Q: What does r2SCAN+rVV10 give for Cs2Mn3O4 (space group Ibam, orthorhombic)?
A: The enthalpy of formation is -1.78 eV atom⁻¹.

Q: What does r²SCAN give for WCoSi (space group Pnma, orthorhombic)?
A: The enthalpy of formation is -0.30 eV atom⁻¹.

Task: estimate the HSE06 result for Hf2O3(SeO3) (space group P21/c, monoclinic).
Answer: enthalpy of formation -2.54 eV atom⁻¹

Q: What does r²SCAN give for Na8Se3S (space group Pm-3m, cubic)?
A: The enthalpy of formation is -1.26 eV atom⁻¹.

Task: estimate the r²SCAN result for U4BN3 (space group Pm-3m, cubic).
Answer: enthalpy of formation -1.06 eV atom⁻¹

Task: estimate the r²SCAN result for TiTcO4 (space group I41md, tetragonal).
Answer: enthalpy of formation -2.49 eV atom⁻¹

Task: estimate the r2SCAN+U result for KMo2F6 (space group I-4m2, tetragonal).
Answer: enthalpy of formation -2.62 eV atom⁻¹

Q: What does r²SCAN give for Li4MnO3 (space group Imm2, orthorhombic)?
A: The enthalpy of formation is -1.94 eV atom⁻¹.

Q: What does r2SCAN+rVV10 give for scheelite-type barium molybdate (space group I41/a, tetragonal)?
A: The enthalpy of formation is -2.79 eV atom⁻¹.
Experimentally, it has a formation enthalpy of -1550 kJ/mol (scheelite, tetragonal, powder, 298.15 K, solution calorimetry).

Q: What does r2SCAN+rVV10 give for NaPbBiTe3 (space group Cm, monoclinic)?
A: The enthalpy of formation is -0.57 eV atom⁻¹.

Q: What does HSEsol give for Sr2ZnO2Br2 (space group P-3m1)?
A: The enthalpy of formation is -2.10 eV atom⁻¹.

Q: What does r²SCAN give for La2GaGe2 (space group Immm, orthorhombic)?
A: The enthalpy of formation is -0.78 eV atom⁻¹.

Q: What does r²SCAN give for Li3NiGa2 (space group P-3m1)?
A: The enthalpy of formation is -0.33 eV atom⁻¹.

Q: What does r²SCAN give for Cr2CoH5 (space group I4mm, tetragonal)?
A: The enthalpy of formation is 0.05 eV atom⁻¹.

Task: estimate the r2SCAN+U result for Cs3NiO2(O2)2 (space group C2/m, monoclinic).
Answer: enthalpy of formation -1.08 eV atom⁻¹

Task: estimate the r2SCAN+U result for CrTi2O5 (space group P-1, triclinic).
Answer: enthalpy of formation -2.97 eV atom⁻¹

Q: What does r2SCAN+U give for BaFe3O6 (space group C2/m, monoclinic)?
A: The enthalpy of formation is -1.86 eV atom⁻¹.

Task: estimate the r²SCAN result for calcium peroxide (CaO2) (space group Cmce, orthorhombic).
Answer: enthalpy of formation -2.13 eV atom⁻¹
Experimentally, CaO2 (tetragonal, I4/mmm) has a formation enthalpy of -659 kJ/mol, or -2.28 eV/atom.

Task: estimate the r2SCAN0 result for Fr2NaLaCl6 (space group Fm-3m, cubic).
Answer: enthalpy of formation -2.51 eV atom⁻¹

Q: What does r²SCAN give for EuRh2H4 (space group I41/a, tetragonal)?
A: The enthalpy of formation is -0.42 eV atom⁻¹.

Task: estimate the r2SCAN+rVV10 result for Bi2OCl2F2 (space group C2/m, monoclinic).
Answer: enthalpy of formation -1.86 eV atom⁻¹

Q: What does r2SCAN+D4 give for AgScSe2 (space group R3m)?
A: The enthalpy of formation is -1.27 eV atom⁻¹.

Task: estimate the r²SCAN result for Sr2TaNbO6 (space group P4/mcc, tetragonal).
Answer: enthalpy of formation -3.12 eV atom⁻¹

Task: estimate the r2SCAN+rVV10 result for RbMnSe2 (space group I-4m2).
Answer: enthalpy of formation -0.97 eV atom⁻¹